Volume: calculated and measured

Mn(N2H5)Cl3·2H2O (P21/c). Experiment gives 11.33 Å³/atom (293 K, diffraction). Calculations give 10.87 Å³/atom with r²SCAN+U+rVV10.

CuB2S4O16 (P-1). Measurements give 11.75 Å³/atom (300 K, diffraction) and 12.33 Å³/atom (diffraction). Calculations give 11.94 Å³/atom with r2SCAN.

C6H6ClN3O2 (Pc). Measurements give 10.72 Å³/atom (293 K, diffraction). Calculations give 9.91 Å³/atom with r²SCAN+rVV10.

RbBi(SCN)4 (P21212). In the lab it is 20.02 Å³/atom (diffraction). Calculations give 20.68 Å³/atom with r2SCAN.

C3H4FeO5 (Pc). In the lab it is 10.41 Å³/atom (296 K, diffraction). Calculations give 9.88 Å³/atom with r²SCAN+U+rVV10.

manganoblödite (Na2Mn(SO4)2·4H2O). In the lab it is 10.22 Å³/atom (293 K, diffraction). Calculations give 10.08 Å³/atom with r²SCAN+U.

NaInS2 (R-3m). In the lab it is 20.76 Å³/atom (diffraction). Calculations give 20.73 Å³/atom with PBEsol, 20.98 Å³/atom with r2SCAN and 20.97 Å³/atom with HSE06.

C6H5Ag2ClO5S (P21/c). Measurements give 12.43 Å³/atom (295 K, diffraction). Calculations give 11.52 Å³/atom with r²SCAN+rVV10.

KV3O6(SeO3)2 (P63). Experiment gives 13.91 Å³/atom (298 K, diffraction). Calculations give 14 Å³/atom with r2SCAN and 13.48 Å³/atom with r²SCAN+rVV10.

C2H5CdN3O5S (P-1). In the lab it is 11.24 Å³/atom (291 K, diffraction). Calculations give 11 Å³/atom with r²SCAN+rVV10.

TlSbTe2 (R-3m). Experiment gives 32.93 Å³/atom (diffraction). Calculations give 31.01 Å³/atom with LDA, 34.22 Å³/atom with r2SCAN and 34.79 Å³/atom with PBE.

ScAuGe (P63mc). Measurements give 18.34 Å³/atom (diffraction). Calculations give 18.61 Å³/atom with HSE06, 19.02 Å³/atom with PBE and 18.65 Å³/atom with r2SCAN.

CoC8O4F4·4H2O (P-1). In the lab it is 9.97 Å³/atom (293 K, diffraction). Calculations give 9.25 Å³/atom with r²SCAN+U+rVV10.

Na2ZnAlF7 weberite. Measurements give 11.93 Å³/atom (diffraction). Calculations give 12.09 Å³/atom with the RPA on the volume (on PBEsol's orbitals) and 11.9 Å³/atom with r2SCAN.

UB12 (Fm-3m). In the lab it is 8.01 Å³/atom (diffraction). Calculations give 7.95 Å³/atom with r2SCAN, 7.94 Å³/atom with PBE and 7.956 Å³/atom with SevenNet-0 (machine-learned potential).

C4H4N6O5 (P21/c). In the lab it is 9.84 Å³/atom (294 K, diffraction). Calculations give 9.32 Å³/atom with r²SCAN+rVV10, 9.56 Å³/atom with SevenNet-l3i5+D3(BJ) (machine-learned potential) and 9.723 Å³/atom with HSE06+D3.